1. cubic sodium antimonide [Fm-3m, No. 225]: PET-OMat-S+D3(BJ) (machine-learned potential) mean atomic volume 25 Å3/atom; vs experiment: Na3Sb (P63/mmc): volume = 29.48 Å³/atom (diffraction)
2. orthorhombic ordered Sn0.25Si0.75 [Imm2, No. 44]: GFN1-xTB (tight binding) lowest zone-centre optic mode frequency (negative when imaginary) 36.07 1/cm
3. AlNbO4 [P2/c]: PBEsol transverse elastic wave velocity in the polycrystal 4.254 km s⁻¹, elastic Debye temperature θ_D 657.1 K
4. tetragonal Ca2Ni3P4 [P-4m2, No. 115]: OFR2 (remark: doubtful: it includes the strain energy of another functional's geometry) formation energy -0.9 eV atom⁻¹
5. RbK2ReO4 [I-4], -0.8% biaxial strain in the (001) plane: HSE06 lowest zone-centre optic mode frequency (negative when imaginary) 68.73 1/cm
6. orthorhombic SrAgPO4 [Cmcm, No. 63]: TPSS (remark: doubtful: it includes the strain energy of another functional's geometry) formation energy -2.2 eV atom⁻¹
7. Ti3Pd [Pm-3n]: r2SCAN electron-phonon coupling constant λ 0.762, conduction-electron mean free path at 300 K 1.515 nm
8. monoclinic LaScTa2O8 [C2, No. 5]: PBE0-1/3 calculated E_g 7.0 eV